First-principles data

Calculations on HgCdSTe in R3m with AM05 (remark: doubtful: it includes the strain energy of another functional's geometry) yield an enthalpy of formation of -0.26 eV per atom.
Calculations on AlSe in I4/mmm, #139 with PBEsol yield an average volume per atom of 19.7 Å3/atom.
Calculations on gamma′-NbCo3 with PET-OMat-S (machine-learned potential) yield an average volume per atom of 12.1 Å3/atom.
With MACE-MPA-0 (machine-learned potential), we obtain for CaYS2 in P4/mmm, #123 an average volume per atom of 22.0 Å3/atom.
Calculations on NbMoB4 in P6/mmm (1 + 1 superlattice) with PET-OMAD-S (machine-learned potential) yield a G_Hill of 176.1 GPa, an E_VRH of 433.2 GPa, a c11 of 530.5 GPa, a c12 of 106.4 GPa, a c13 of 190.0 GPa and a c33 of 377.9 GPa.
With PBEsol, we obtain for InGaV2O8 in P-1, #2 (2 + 2 superlattice) an enthalpy of formation of -2.12 eV per atom.
Calculations on Co5Cu in P-6m2, #187 with PBEsol yield a unit-cell edge length a of 2.459 Å, a c of 12.03 Å, a crystal density of 9.441 g/cm^3, an average nearest-neighbor distance ⟨d_NN⟩ of 2.418 Å and a mean separation ⟨d⟩ between copper and its 12 closest neighbors of 2.494 Å.
Calculations on Fe4InGa in P-3m1, #164 (1 + 1 superlattice) with PBEsol yield an orbital magnetic moment μ_L of the most magnetic species of 0.052 μ_B, an isotropic Poisson ratio (VRH) of 0.350, a longitudinal sound speed in the polycrystalline material of 5.137 km/s, a transverse acoustic velocity v_T in polycrystalline form of 2.470 km/s and a θ_D from elastic constants of 352.0 K.
With WC, we obtain for rutile-type RuO2 a c33 of 566.6 GPa, a c44 of 114.5 GPa and an isotropic Poisson ratio (VRH) of 0.354.
Calculations on an isolated sheet of WSTe (two layers, turned 180°, S over W) with LDA (remark: doubtful: the gap is so narrow that the bands may be crossed or inverted) yield a calculated lowest direct bandgap of 0.628 eV.
Calculations on V4C2SnGe in P-6m2, #187 (1 + 1 superlattice) with PET-MAD-S 1.6 (machine-learned potential) yield a G_Hill of 87.73 GPa, an E_VRH of 219.6 GPa, a maximum phonon frequency at Γ (simulation cell) of 639.7 cm-1, an isotropic Poisson ratio (VRH) of 0.252, a longitudinal sound speed in the polycrystalline material of 6.174 km/s and a transverse acoustic velocity v_T in polycrystalline form of 3.558 km/s.
With PBEsol, we obtain for CoNiIr4Si4 in P-3m1, #164 (1 + 1 superlattice) an average volume per atom of 13.2 Å3/atom.
With LDA, we obtain for Mg2NiAl in P63/mmc a DOS near E_F (about ±0.4 eV) of 0.360 states/eV per atom.
With SevenNet-l3i5 (machine-learned potential), we obtain for IrRuO4 in P21/c, #14 (1 + 1 superlattice) a G_Hill of 101.3 GPa, an E_VRH of 271.1 GPa, a maximum phonon frequency at Γ (simulation cell) of 619.8 cm-1, an isotropic Poisson ratio (VRH) of 0.338, a longitudinal sound speed in the polycrystalline material of 6.434 km/s and a transverse acoustic velocity v_T in polycrystalline form of 3.184 km/s.
Calculations on TaRhCuNi3 in R3m with r2SCAN yield an average volume per atom of 12.1 Å3/atom.
Calculations on RuCoCuGa in P4mm, #99 with r2SCAN yield a DOS near E_F (about ±0.4 eV) of 0.795 states/eV per atom, a near-E_F spin polarization of -59.10 %, a G_Hill of 77.46 GPa, an E_VRH of 205.1 GPa, a c11 of 238.1 GPa and a c12 of 179.2 GPa.
Calculations on NbMoCN in P-3m1 (2 + 2 superlattice) with vdW-DF yield a DOS near E_F (about ±0.4 eV) of 0.573 states/eV per atom.
With PBEsol, we obtain for Sr4AgAuO4F2 in C2/m, #12 an average electron effective mass of 1.06 m₀.
With rVV10, we obtain for RuB2 in Pmmn a calculated energy band gap of 0.00 eV. As measured, RuB2 (Pmmn) has a band gap of 0 eV (orthorhombic layered, puckered boron honeycomb, metallic, no gap).
With TM, we obtain for HfPdRuCu in P4/mmm, #123 (2 + 2 superlattice) an average volume per atom of 14.7 Å3/atom.
Calculations on TiCoRhSi in Cmme (1 + 1 superlattice) with v2-sregTM yield a net magnetic moment μ of 0.06 Bohr magnetons per atom.
With HSE06, we obtain for Mg3Cd3S2Te4 in Cm, #8 a mean separation ⟨d⟩ between sulfur and its 4 closest neighbors of 2.542 Å.
With r2SCAN, we obtain for TiRhCu in Cmcm, #63 a DOS near E_F (about ±0.4 eV) of 0.460 states/eV per atom.
Calculations on SrLiIn2Sn in I4mm, #107 with r2SCAN yield an enthalpy of formation of -0.49 eV per atom.
With SCAN, we obtain for Zr2Nb2AlGa in P4mm, #99 (1 + 1 superlattice) a DOS near E_F (about ±0.4 eV) of 0.817 states/eV per atom.
Calculations on FeN2 in Pnnm, #58 with WC yield a DOS near E_F (about ±0.4 eV) of 0.939 states/eV per atom.
With PBEsol, we obtain for Sc2IrNi in Fm-3m, #225 a crystal density of 8.951 g/cm^3, an average nearest-neighbor distance ⟨d_NN⟩ of 2.738 Å, a unit-cell edge length a of 6.324 Å and a mean separation ⟨d⟩ between nickel and its 8 closest neighbors of 2.738 Å.
Calculations on KSbSTe in P21/m, #11 with HSE06 yield an average electron effective mass of 0.21 m₀.
Calculations on CsZnAs in P63/mmc with PET-OMAD-S (machine-learned potential) yield an average volume per atom of 29.8 Å3/atom.
With r2SCAN+D3(BJ), we obtain for a sheet of CdBr2 (two layers, turned 180°, Br over Cd) an E_vac − E_CBM of 3.86 eV.
Calculations on Hf2FeIr in Fm-3m, #225 with LAK yield a net magnetic moment μ of 0.24 Bohr magnetons per atom.
With PBEsol, we obtain for ZrTiSi4 in C2/m, #12 (2 + 2 superlattice) a DOS near E_F (about ±0.4 eV) of 0.287 states/eV per atom.